Computed values

CrFeNiPt in P4mm
functional: PET-OMat-S (machine-learned potential)
cell volume per atom: 12.6 Å^3/atom

Li4SiO4 in Cmcm, on the lattice of Li4GeO4
functional: PBE0@PBE
computed minimum direct energy gap: 7.591 eV

S₆SeZn₇ in Imm2, -1.5% (001) biaxial strain
functional: r2SCAN meta-GGA
a: 3.778 Å
unit cell dimension b: 26.48 Å
unit cell dimension c: 5.518 Å
ρ: 4.385 g cm⁻³
average nearest-neighbor distance: 2.330 Å
smallest first-neighbour distance of zinc: 2.318 Å

GeSSb₂Te₃, two-dimensional (2D) nanosheet, uniaxial Δa/a0 = +0.8%, with a the shortest lattice vector
functional: HSE06 hybrid DFT
remark: doubtful
conduction band minimum below the vacuum level: 4.18 eV

π-BGdO₃ in C2/c
functional: PBE+U
maximum local spin moment: 6.840 Bohr magnetons

C₃HfN₃Ti₅ in Cm, +2.4% (100) biaxial strain
functional: PET-MAD-S 1.6 (machine-learned potential)
total energy per atom referenced to zero strain: 20.72 meV/atom
average of the two in-plane principal stresses (tension taken as positive): 12.73 GPa

O₈Rb₃Ta in I4̄2m, +2.4% uniaxial strain parallel to [100]
functional: r2SCAN meta-GGA
cell volume per atom: 17.0 Å^3/atom
expt.: unstrained O8Rb3Ta (I-42m): volume = 16.76 Å³/atom (diffraction)

PtNiSi4 in R-3m
functional: MS2
remark: doubtful: it includes the strain energy of another functional's geometry
formation energy per atom: -0.20 eV atom⁻¹

BiSbSe₂Te in R3m
functional: PET-MAD-S 1.6+D3(BJ) (machine-learned potential)
cell volume per atom: 29.7 Å^3/atom

SnSSe in C2/m, -0.75% uniaxial strain along [010]
functional: HSE06@PBE
computed minimum direct energy gap: 1.712 eV

CoLu₂O₄ in Pnma
functional: PBE+U
a: 10.45 Å
unit cell dimension b: 3.430 Å
unit cell dimension c: 10.84 Å

O₂PbSn, two-dimensional (2D) nanosheet
functional: PET-MAD-S 1.6 (machine-learned potential)
remark: without LO-TO splitting
highest optical phonon frequency at Γ: 500 1/cm

Ga₂NP in P4̄m2, P222 site ordering
functional: PBE+D3
remark: doubtful: it includes the strain energy of another functional's geometry
energy relative to the ordered P4̄m2 structure: -0.450 meV/atom

GeO₈Si₂Sn in C2/m
functional: HSE06@PBE
computed bandgap: 4.51 eV

AlGaN₂ in Pmc2₁, -3% strain along the [010] axis, no transverse cell relaxation
functional: r2SCAN meta-GGA
remark: without LO-TO splitting
highest optical phonon frequency at Γ: 763 1/cm

GeS₂Se₂Sn, two-dimensional (2D) nanosheet, both in-plane lattice constants changed by -1.2%
functional: DFT (PBEsol)
computed minimum direct energy gap: 0.288 eV

Al₂CuRh in P4mm
functional: revTPSS
electronic density of states near the Fermi level (within about 0.2 eV): 0.408 states/eV per atom
mean Fermi speed: 4.917 10⁵ m/s

CsF₃Mo in Pm3̄m
functional: DFT (PBEsol)
cell volume per atom: 15.7 Å^3/atom

WC-type NNb in P6̄m2, +2% (0001) biaxial strain
functional: DFT (PBEsol)
lowest ω_opt(Γ) (< 0 if imaginary): 499.5 1/cm

AlGa₂N₂Sb in P3m1
functional: DFT (PBEsol)
cell volume per atom: 15.7 Å^3/atom

Al₆Cu₂Ru in I4/mmm
functional: DFT (PBEsol)
formation energy per atom: -0.21 eV atom⁻¹

MoW in R3̄m
functional: r2SCAN+SOC
remark: doubtful: the k-mesh, or the interpolation on it, may be too coarse
electronic density of states near the Fermi level (within about 0.2 eV): 0.695 states/eV per atom
mean Fermi speed: 6.712 10⁵ m/s

CuPt-ordered AsGa₂P
functional: r2SCAN meta-GGA
cell volume per atom: 21.4 Å^3/atom

HfSe₄Zr in P4̄m2
functional: DFT (PBE)
cell volume per atom: 24.1 Å^3/atom